Simulation summary

Task: estimate the DFT-PBEsol result for tetragonal LaBiAl2O6 (P42/mcm, #132) (at 8 GPa).
Answer: calculated smallest valence-to-conduction band gap at the same k-point 3.075 eV

Task: estimate the hybrid DFT (HSE06) result for rhombohedral In3GaO6 (R3, #146) (-2.4% biaxial strain in the (0001) plane).
Answer: calculated smallest valence-to-conduction band gap at the same k-point 3.246 eV

Q: What does DFT-PBEsol give for spinel Sc2CdSe4?
A: The hole effective mass (harmonic mean over directions) is 0.253 m_0.

Q: What does DFT-PBE give for B2 MnZn (Pm-3m) (-3.6% biaxial strain in the (001) plane)?
A: The mean atomic volume is 13.9 Å³/atom.
When unstrained MnZn (Pm-3m) is measured, the volume is 14.47 Å³/atom (diffraction).

Q: What does DFT (r2SCAN) give for tetragonal Sc3GaN4 (P4/mmm, #123)?
A: The c33 is 385.7 GPa, the c44 is 171.4 GPa, the ν_VRH is 0.206, the polycrystalline longitudinal elastic wave velocity vl is 9.222 km/s, the transverse elastic wave velocity in the polycrystal is 5.609 km/s and the θD^el is 830.4 K.

Q: What does PW91 give for hexagonal V6AlSiC4 (P-6m2, #187) (remark: doubtful: it includes the strain energy of another functional's geometry)?
A: The E_form is -0.58 eV atom⁻¹.

Task: estimate the DFT (r2SCAN) result for rhombohedral yttrium orthoaluminate (R32, #155) (+2.4% uniaxial strain along [1-100]).
Answer: lowest q = 0 optical phonon frequency ν_opt (minus sign if imaginary) 119.0 cm-1

Q: What does DFT (LDA) give for CuAu-ordered InGaSb2 (P-4m2, #115) (+2% biaxial strain in the (001) plane)?
A: The strain energy is 5.412 meV per atom and the mean biaxial stress (tension positive) is 1.359 GPa.

Task: estimate the DFT-PBEsol result for rutile-type zinc fluoride.
Answer: mean atomic volume 11.6 Å³/atom
In experiments on ZnF2 (P42/mnm), the volume is 11.56 Å³/atom (diffraction).

Q: What does DFT (LDA) give for trigonal selenium (+3% biaxial strain in the (0001) plane) (remark: doubtful: it relaxed to a cell whose proportions differ from the given one's by over 8%)?
A: The hole effective mass (harmonic mean over directions) is 0.218 m_0, the strain energy is 4.917 meV per atom and the mean biaxial stress (tension positive) is 1.083 GPa.
As measured, unstrained Se (trigonal, P3121) has a hole mass of 1.4 m_e (density-of-states).

Q: What does SevenNet-l3i5+D3(BJ) (machine-learned potential) give for trigonal WMoSe3Te (P3m1, #156) (-3% uniaxial strain along [1-100])?
A: The mean atomic volume is 20.8 Å³/atom.

Q: What does MACE-MPA-0 (machine-learned potential) give for monoclinic TaNbO5 (P2/m, #10)?
A: The mean atomic volume is 17.5 Å³/atom.